First-principles data

compound  symmetry  method  volume per atom [Å^3/atom]  measured
RhLi3O3  P1, triclinic  r²SCAN  8.8  -
NOBr3  P21/m, monoclinic  r²SCAN+D4  28.1  -
LiAgSe  Fddd  r²SCAN  19.7  -
MnWO4 (manganese(II) tungstate)  I41md, tetragonal  PBE+U  12.1  MnWO4 (P2/c): volume 11.53 Å³/atom (diffraction)
La3NbSb5  P63/mcm  PBE  28.0  -
NbHf2InO8  P1, triclinic  r²SCAN  11.5  -
MnBaSiTe4  I-4, tetragonal  r²SCAN+rVV10  35.1  -
WI2Br2  Cmmm, orthorhombic  r²SCAN+U+rVV10  33.2  -
FePbSb2Te5  P42/m, tetragonal  r²SCAN+rVV10  32.9  -
ScV2Sb  Fm-3m  r²SCAN  17.9  -
Ti2CaO5  C2/m, monoclinic  PBEsol  11.2  -
Zn2MgN2  P-3m1, trigonal  r²SCAN+rVV10  10.8  -
SnPtLi2  F-43m, cubic  r²SCAN  15.7  -
PdNbP  Pnma, orthorhombic  r²SCAN  14.8  -
WLu  Fd-3m, cubic  r²SCAN  19.7  -
PtLiAs  P63/mmc, hexagonal  r²SCAN  15.1  -